PET-OMat-S (machine-learned potential) predicts that wurtzite boron phosphide has a volume of 11.8 Å³ per atom. In the lab, BP (F-43m) shows a volume of 11.68 Å³/atom (diffraction).

SevenNet-l3i5 (machine-learned potential) predicts that VFe2Sn in I4/mmm (+0.5% biaxial strain in the (100) plane) has a volume of 13.4 Å³ per atom. Experiment gives unstrained VFe2Sn (Fm-3m) a volume of 13.23 Å³/atom (diffraction).

PET-OMat-S (machine-learned potential) predicts that Ti2TaRh6Pt3 in #25 has a shear modulus (Hill average) of 139.5 GPa, a Young's modulus (Hill average) of 350.5 GPa, a Poisson's ratio (Hill average) of 0.256, a longitudinal speed of sound in a polycrystal of 5.535 km/s, a transverse speed of sound in a polycrystal of 3.170 km/s and an elastic Debye temperature of 427.6 K.

rev-vdW-DF2 predicts that Ga3N2Sb in #156 ((0001) plane strained biaxially by +1.5%) (remark: doubtful: the k-mesh, or the interpolation on it, may be too coarse) has a density of states within about 0.2 eV of the Fermi level of 0.192 states/eV per atom.

LDA predicts that SrSnO2 in #99 (remark: doubtful: it relaxed to a cell whose proportions differ from the given one's by over 8%) has an electron effective mass of 0.24 electron masses.

PBEsol predicts that Sc2AlN3 in #164 (ε_[11-20] = -1%, uniaxial) has an energy relative to the unstrained cell of 1.325 meV/atom and a uniaxial stress, positive in tension of -3.974 GPa.

MACE-MPA-0+D3(BJ) (machine-learned potential) predicts that YSc3GaN5 in #160 (remark: without LO-TO splitting) has a highest zone-center phonon of 630 cm⁻¹.

PBE gives EuZn2PAs in P3m1 (+1.2% shear strain between [11-20] and [1-100]) a largest spin moment on one atom of 6.564 μB, an energy relative to the unstrained cell of 0.413 meV/atom and a shear stress of 0.511 GPa.

HSE06@PBE gives CdTeMoO6 in P-421m (+1% biaxial strain in the (001) plane) a calculated band gap of 4.72 eV. Experimentally, unstrained CdTeMoO6 (tetragonal, P-421m) has a band gap of 3.59 eV.

MACE-MPA-0 (machine-learned potential) gives fluorite-type tin dioxide (remark: without LO-TO splitting) a highest zone-center phonon of 529 cm⁻¹. In experiments on SnO2 (P42/mnm), the highest zone-centre phonon is 781 cm⁻¹ (Raman).

PBE gives Sr2BN2Br in #166 a formation energy of -1.62 eV per atom.

PET-MAD-S 1.6+D3(BJ) (machine-learned potential) predicts that ordered Sc0.5In0.5N in #166 has a formation energy of -1.16 eV per atom.

PBEsol predicts that GeTiO4 in Pmn21 has a density of 5.155 g/cm³, a mean distance to the nearest neighbour of 1.904 Å, a lattice constant a of 2.910 Å, a lattice constant b of 9.044 Å, a lattice constant c of 4.516 Å and a mean distance from the Ti site to its 6 nearest neighbours of 1.951 Å.

PBEsol gives ZrGeO4 in I41/a a lattice constant a of 4.868 Å, a lattice constant c of 10.54 Å, a density of 6.059 g/cm³, a mean distance to the nearest neighbour of 1.840 Å, a shortest distance from O to its first shell of neighbours of 1.781 Å and a longest distance from O to its first shell of neighbours of 1.781 Å. Experimentally, it has a = 4.87, c = 10.57 Å (scheelite type).

rev-vdW-DF2 gives ordered Sn0.5Ge0.5Se in #31 ((010) plane strained biaxially by +1.6%) a hole mass (harmonic mean over directions) of 0.262 m_e, an energy relative to the unstrained cell of 3.031 meV/atom and a mean in-plane stress, positive in tension of 1.218 GPa.

PBE+D3(BJ) predicts that MoSSe in #186 (+2.4% equibiaxial strain in (0001), other strain components zero) has a calculated band gap of 0.65 eV. Experiment gives MoSSe (P3m1) an optical gap of 1.68 eV (film, 1 layer, photoluminescence).

SevenNet-0 (machine-learned potential) predicts that V3Sb2Se3 in P-62m (remark: without LO-TO splitting) has a highest zone-center phonon of 220 cm⁻¹.

r2SCAN predicts that InAlAsSb in #160 (remark: doubtful: it includes the strain energy of another functional's geometry) has a formation energy of -0.29 eV per atom.

revPBE+D3(BJ) predicts that tetragonal germanium dioxide has a volume of 9.6 Å³ per atom. As measured, it has a volume of 9.23 Å³/atom (diffraction).

PBEsol gives Al3PAs2 in P3m1 a formation energy of -0.47 eV per atom.

PBE+SOC predicts that a freestanding sheet of gallium selenide (GaSe) (+3% in-plane uniaxial strain perpendicular to the shortest lattice vector) has an ionization energy of 5.75 eV.

PBEsol gives BiRuO3 in R3c (+3% biaxial strain in the (0001) plane) a density of states within about 0.2 eV of the Fermi level of 0.652 states/eV per atom, an energy relative to the unstrained cell of 23.67 meV/atom and a mean in-plane stress, positive in tension of 10.62 GPa.

BLYP predicts that CaCH2Se3Cl in #12 has a density of states within about 0.4 eV of the Fermi level of 0.206 states/eV per atom.

PBEsol predicts that CoNiGeSi in #25 (ε_[001] = +0.8%, uniaxial) has a lattice constant a of 2.962 Å, a lattice constant b of 3.341 Å, a lattice constant c of 4.792 Å, a density of 7.646 g/cm³, a mean distance to the nearest neighbour of 2.364 Å and a shortest distance from Co to its first shell of neighbours of 2.345 Å.